{"compound": "CaO2", "space_group": "Cmcm", "method": "PBEsol", "volume per atom [Å^3/atom]": 13.9}
{"compound": "Ca6ZrSe8", "space_group": "Fm-3m", "system": "-2.25% (001) biaxial strain, out-of-plane dimension fixed", "method": "GLLB-SC", "calculated energy band gap [eV]": 3.11}
{"compound": "NaLi2MoF6", "space_group": "R-3", "method": "LC-ωPBE", "bulk elastic modulus [GPa]": 53}
{"compound": "BN", "space_group": "F-43m", "experiment": "band gap = 6.0 eV (cubic)", "method": "mBJ", "calculated energy band gap [eV]": 5.80}
{"compound": "B4NP3", "space_group": "P3m1", "method": "r2SCAN+rVV10", "formation energy per atom [eV/atom]": -0.32}
{"compound": "ScHfIrCu", "space_group": "F-43m", "method": "BLYP+SOC", "calculated energy band gap [eV]": 0.00}
{"compound": "Li2CdPbBr6", "space_group": "R3", "method": "PET-OMat-S (machine-learned potential)", "Voigt–Reuss–Hill shear modulus [GPa]": 7.88, "Hill-averaged Young's modulus [GPa]": 21.08, "stiffness matrix element C11 [GPa]": 34.13, "stiffness matrix element C12 [GPa]": 17.54, "stiffness matrix element C13 [GPa]": 14.68, "stiffness matrix element C33 [GPa]": 33.56}
{"compound": "beta-Si3N4", "system": "-0.75% uniaxial strain parallel to [11-20]", "experiment": "unstrained Si3N4 (P63/m): volume = 10.42 Å³/atom (diffraction)", "method": "MS1", "volume per atom [Å^3/atom]": 10.4}
{"compound": "MoTa4NbC6", "space_group": "P3m1", "method": "PBEsol", "formation energy per atom [eV/atom]": -0.55}
{"compound": "tetragonal Cu2CdGeSe4", "system": "+1.6% uniaxial strain parallel to [100]", "experiment": "unstrained Cu2CdGeSe4 (Pmn21): highest zone-centre phonon = 277 cm⁻¹ (powder, 295 K, micro-Raman)", "method": "r2SCAN", "remark": "without LO-TO splitting", "highest Γ-point phonon frequency [cm^-1]": 262}
{"compound": "Cu5Ge", "space_group": "C2/m", "method": "PET-OMat-S (machine-learned potential)", "bulk elastic modulus [GPa]": 119}
{"compound": "In2Ga3AsBi4", "space_group": "R3m", "method": "PBEsol", "volume per atom [Å^3/atom]": 32.3}
{"compound": "Li2Sr2PAs", "space_group": "P-6m2", "method": "HSE06", "electron band mass [m₀]": 0.42}
{"compound": "W2AlGaS8", "space_group": "Cm", "method": "PBEsol", "bulk elastic modulus [GPa]": 64}
{"compound": "TiNb2", "space_group": "Fd-3m", "method": "r2SCAN", "remark": "doubtful", "bulk resistivity at room temperature [μΩ cm]": 110.5}
{"compound": "Sc4GaPS2", "space_group": "P2/m", "method": "r2SCAN", "volume per atom [Å^3/atom]": 18.8}
{"compound": "YPd", "space_group": "Cmcm", "system": "+1.2% uniaxial strain along [010]", "method": "HSE03", "remark": "without LO-TO splitting", "highest Γ-point phonon frequency [cm^-1]": 162}
{"compound": "Mg2C3", "space_group": "C2/m", "experiment": "Mg2C3 (Pnnm): formation enthalpy = 79.5 kJ/mol, or 0.1648 eV/atom (quoted from the NIST-JANAF tables)", "method": "optPBE-vdW", "formation energy per atom [eV/atom]": 0.03}
{"compound": "Y2Si3", "space_group": "Fdd2", "method": "PBEsol", "wavenumber of the lowest-lying optical phonon at the Brillouin zone centre (negative if imaginary) [cm^-1]": 96.44, "electron-phonon coupling constant λ": 0.323, "electron mean free path (EMFP) at 300 K [nm]": 6.182}
{"compound": "TiTaNbIr", "space_group": "F-43m", "method": "WC", "formation energy per atom [eV/atom]": -0.49}
{"compound": "Mg3Zn3Se5Te", "space_group": "P3m1", "method": "PBEsol", "calculated energy band gap [eV]": 0.74}
{"compound": "RuCuZnSn", "space_group": "F-43m", "method": "PBEsol", "electronic density of states near the Fermi level (within about 0.2 eV) [states/eV per atom]": 0.517, "mean Fermi speed [10⁵ m/s]": 5.929}
{"compound": "vacancy-ordered double perovskite Cs2PtCl6", "experiment": "a = 10.215 Å (cubic), density = 4.197 g/cm³", "method": "PBEsol", "lattice constant a [Å]": 10.18, "mass per unit volume [g/cm3]": 4.240, "mean NN distance [Å]": 2.609, "min. Pt–1NN distance [Å]": 2.324, "distance from Pt to its farthest first-shell neighbor [Å]": 2.324}
{"compound": "B4PAs2Sb", "space_group": "Pmm2", "method": "GLLB-SC", "electron band mass [m₀]": 0.32}
{"compound": "CaZnSi3", "space_group": "I4mm", "method": "PBEsol", "volume per atom [Å^3/atom]": 18.0}
{"compound": "YIn4N5", "space_group": "I-4m2", "method": "PET-MAD-S 1.6 (machine-learned potential)", "formation energy per atom [eV/atom]": -0.41}
{"compound": "HfNb3C4", "space_group": "Pm-3m", "method": "WC", "remark": "doubtful: it includes the strain energy of another functional's geometry", "formation energy per atom [eV/atom]": -0.79}
{"compound": "Cs2Rb2Br3I", "space_group": "Cmmm", "method": "r2SCAN+D3(BJ)-ATM", "remark": "doubtful", "directional harmonic mean hole mass ⟨1/m_h*⟩⁻¹ [m₀]": 2.112}
{"compound": "MgMnCo2", "space_group": "P4/mmm", "system": "-1.5% (001) biaxial strain", "method": "r2SCAN+rVV10", "net magnetic moment μ [Bohr magnetons per atom]": 0.99}
{"compound": "In6GaAlAs8", "space_group": "R3m", "method": "r2SCAN", "remark": "without LO-TO splitting", "highest Γ-point phonon frequency [cm^-1]": 362}
{"compound": "Hg4ZnSe2Te3", "space_group": "Imm2", "method": "SOGGA", "formation energy per atom [eV/atom]": -0.19}
{"compound": "Sc2AlHg", "space_group": "Fm-3m", "method": "MS0", "volume per atom [Å^3/atom]": 20.7}